{"compound": "monoclinic Na3PS2Se2", "space_group": "P21", "method": "DFT-PBEsol", "crystallographic density Dx [g/cm³]": 2.997, "mean NN distance [angstrom]": 2.404, "a [angstrom]": 7.077, "b [angstrom]": 7.058, "unit-cell parameter c [angstrom]": 7.149, "∠(a, c) of the conventional cell [deg]": 91.91}
{"compound": "TiZrTe4", "system": "two-dimensional (2D) nanosheet, +3% biaxial strain in its plane", "method": "DFT-PBEsol", "mean NN distance [angstrom]": 2.800, "thickness between the outermost atoms [angstrom]": 3.505, "shortest bond length from Te to its first coordination sphere [angstrom]": 2.781, "distance from tellurium to the furthest atom in its first coordination sphere [angstrom]": 2.876}
{"compound": "trigonal Ga2Pb2Te5", "space_group": "P-3m1", "method": "rVV10", "remark": "doubtful", "density of states at the Fermi level [states/eV per atom]": 0.461}
{"compound": "rhombohedral ZnMgO2", "space_group": "R3m", "system": "+2% biaxial strain in the (10-10) plane, other dimensions held", "method": "DFT-PBE", "lowest ω_opt(Γ) (< 0 if imaginary) [cm⁻¹]": 123.0, "mean electronic dielectric constant ε∞": 3.908, "mean long-wavelength refractive index": 1.977}
{"compound": "CdCo3Mn4O12", "space_group": "Im-3", "method": "PBE+U", "magnetic moment [μ_B/atom]": 1.05}
{"compound": "orthorhombic HfGeTi2O8", "space_group": "Pmm2", "system": "-3% biaxial strain in the (001) plane", "method": "rVV10", "electron effective mass m* [mₑ]": 0.59}
{"compound": "orthorhombic CoNaKF4", "space_group": "Fmm2", "method": "SevenNet-l3i5+D3(BJ) (machine-learned potential)", "V/N [Å³ per atom]": 14.4}
{"compound": "monoclinic In2Ag2SeTe3", "space_group": "Pm", "system": "Pm order with 50% unlike pairs", "method": "r2SCAN+rVV10", "DOS within ~0.4 eV of EF [states/eV per atom]": 0.161}
{"compound": "2H-PbI2", "system": "+3% biaxial strain in the (0001) plane, other dimensions held", "method": "rev-vdW-DF2", "energy difference ΔE with respect to the unstrained lattice [meV atom⁻¹]": 7.644, "mean in-plane stress σ∥ (positive = tensile) [GPa]": 0.909}
{"compound": "GaSb", "system": "+1% biaxial strain in the (001) plane", "method": "DFT-PBEsol", "remark": "without LO-TO splitting", "ω_max(Γ) [cm⁻¹]": 218, "experiment": "GaSb (F-43m): highest zone-centre phonon 226 cm⁻¹ (by Raman scattering, on a bulk sample)"}
{"compound": "La2NiSiO6", "space_group": "P4/mmm", "method": "MACE-MPA-0 (machine-learned potential)", "remark": "not the ground state", "V/N [Å³ per atom]": 11.4}
{"compound": "trigonal Ga2ScN3", "space_group": "P3m1", "method": "DFT-PBE", "formation enthalpy [eV per atom]": -0.77}
{"compound": "YB6", "space_group": "Pm-3m", "method": "DFT-PBEsol", "formation enthalpy [eV per atom]": -0.39}
{"compound": "tetragonal Sn2Cs2Cl3Br3", "space_group": "P4mm", "method": "DFT-PBE", "calculated electronic band gap [eV]": 0.67, "experiment": "CsSnCl1.5Br1.5 (alloy, Pm-3m): band gap 2.26 eV (diffuse reflectance)"}
{"compound": "CdO", "space_group": "P3221", "system": "on the lattice of HgO", "method": "PBE+D3(BJ)", "remark": "doubtful", "DOS within ~0.4 eV of EF [states/eV per atom]": 0.053}
{"compound": "Cu2NF", "space_group": "P-4m2", "system": "+3.6% uniaxial strain along [110]", "method": "SevenNet-0 (machine-learned potential)", "energy difference ΔE with respect to the unstrained lattice [meV atom⁻¹]": -0.151, "σ (uniaxial, tension positive) [GPa]": -0.121}